[DFT (PBE)] Ge5 Si1 W3 (Fmm2), (010) slab, film thickness 21.2 Å: work function φ = 4.3 eV
[DFT (PBEsol)] MgZnO2 (R3m), (11-20) surface, 8.1 Å film: computed bandgap = 1.9 eV [lab value: Mg0.5Zn0.5O (alloy): band gap 4.5 eV (film)]
[vdW-DF2] Zn2STe (P3m1), (11-20) surface, 6.1 Å film: computed bandgap = 1.8 eV [lab value: bulk ZnS0.5Te0.5 (alloy): band gap 2.36 eV]
[r2SCAN meta-GGA] Cd6 S3 Se2 Te1 (Cm), neutral Se vacancy defect (site 1 of 2), 36-site supercell, all Δμ = 0 relative to the elemental phases: defect formation energy = 2.7 eV
[HSEsol] S1 Se1 W1, sheet: computed bandgap = 2.3 eV
[PET-OMAD-S (machine-learned potential)] ferroelectric LiNbO₃: cell volume per atom = 11 Å³/atom [lab value: volume 10.61 Å³/atom (293 K, diffraction)]
[WC] wurtzite ZnSe (P6₃mc), (101̄0) slab, film thickness 3.4 Å (remark: doubtful: it includes the strain energy of another functional's geometry): surface formation energy = 0.4 J/m² [lab value: ZnSe (F-43m): surface energy 0.6 J/m² ((110) face, fracture energy, fracture experiments)]
[DFT (PBEsol)] P1 W1 (I4₁md), (110) slab, film thickness 3.4 Å: DOS within ~0.2 eV of EF = 1.052 states/eV per atom